Calculated properties

Sr₂Sn(OH)₈ [P2₁/c]
functional: HSE06
mean atomic volume: 10 Å³/atom
experiment: volume = 9.86 Å³/atom (diffraction)

Sr₂HfO₄ [P4₂/ncm], Na-for-Sr substitution (Na(Sr))
functional: the study of a defect (r2SCAN, against HSE06's band edges, with one trapped carrier's self-interaction removed)
ΔE_f of the defect at midgap under optimal growth conditions for its formation: -0.09 eV

Rh2SnAs [P21/c], (111) surface
functional: r²SCAN
surface energy σ: 1.4 J m⁻²

rocksalt scandium arsenide [Fm3̄m]
functional: derived from r2SCAN, and from the RPA on the lowest face (on RPBE's orbitals, with r2SCAN's relaxation)
Rice–Thomson ratio μb/γ (b = atomic spacing, γ = RPA surface energy): 18.9

AlTa₂O₆ [P4₂/mnm]
functional: r2SCAN+rVV10
net spin moment: 0.0 μB/atom

SrZrTeO₆ [P312]
functional: HSE06
calculated VBM–CBM gap: 4.5 eV

Ga₄SnSb₂Te [I4̄]
functional: HSE06
calculated VBM–CBM gap: 0.6 eV

Pd₇Te₃ [C2/m]
functional: r²SCAN
shear modulus μ: 24 GPa
Young's modulus: 66 GPa

Zn₈Ga₁₆Ge₇N₃₂Te [I4̄2m], non-spin-polarized
functional: r2SCANh
calculated VBM–CBM gap: 1.1 eV

CuAu-I ordered InGaAs2 [P-4m2], (110) surface
functional: r²SCAN
surface energy σ: 0.8 J m⁻²

YGa2 [P6/mmm], (0001) surface
functional: r2SCAN+rVV10
surface energy σ: 1.8 J m⁻²

clinopyroxene CaMnSi₂O₆
functional: r2SCAN+U+rVV10
mean atomic volume: 11 Å³/atom
experiment: volume = 11.48 Å³/atom (diffraction)

YZr₂Sn [Cmcm]
functional: r²SCAN
shear modulus μ: 47 GPa
Young's modulus: 118 GPa

VCr [Pm-3m]
functional: PBEsol
mean atomic volume: 12 Å³/atom

Ag₂GaSe₃ [Cc]
functional: r2SCAN+rVV10
shear modulus μ: 9 GPa
Young's modulus: 26 GPa

Ti₃V₂Ge₃ (0001) [P6₃/mcm]
functional: r²SCAN
work function φ: 3.7 eV

Nb5Ge3 [I4/mcm]
functional: r2SCAN+rVV10
shear modulus μ: 117 GPa
Young's modulus: 293 GPa

Pd₄₈GeP₁₅ [Cm]
functional: r²SCAN
density: 9.97 g/cc
energy above the convex hull of competing phases: 1 meV per atom
cohesive energy of the solid: 4.43 eV/atom
D(E_F): 0.32 per eV per atom

SrV₁₀O₁₅ [Cmce]
functional: r2SCAN+U
remark: the magnetic order is undecided
net spin moment: 0.0 μB/atom

Cu₂GeO₃ [Cc], As-for-Ge substitution (As(Ge))
functional: the study of a defect (r2SCAN, against HSE06's band edges, with one trapped carrier's self-interaction removed)
ΔE_f of the defect at midgap under optimal growth conditions for its formation: -0.02 eV
formation energy of the defect on its preferred site (Fermi level at midgap, most favourable chemical potentials): -0.02 eV

MnIn₃₁O₃₂ [I4mm]
functional: r²SCAN
shear modulus μ: 28 GPa
Young's modulus: 75 GPa

Zr2Ni3 [Cmcm]
functional: r²SCAN
formation energy per atom: -0.4 eV/atom

orthorhombic dimolybdenum carbide, O interstitial (Oᵢ)
functional: r²SCAN
single-atom oxygen binding energy in the host: 0.50 eV
lattice volume expansion due to a single oxygen interstitial: 4.8 Å^3
O-induced change in net cell magnetic moment (one atom added): 0.00 μB

Sc₂Cu₃Si (101̄0) [P6₃/mmc]
functional: r²SCAN
remark: on (10−10), next to Sc
r2SCAN activation energy for dissociation of adsorbed H₂: 0.01 eV
E_TS for H₂ dissociation in r2SCAN: -0.21 eV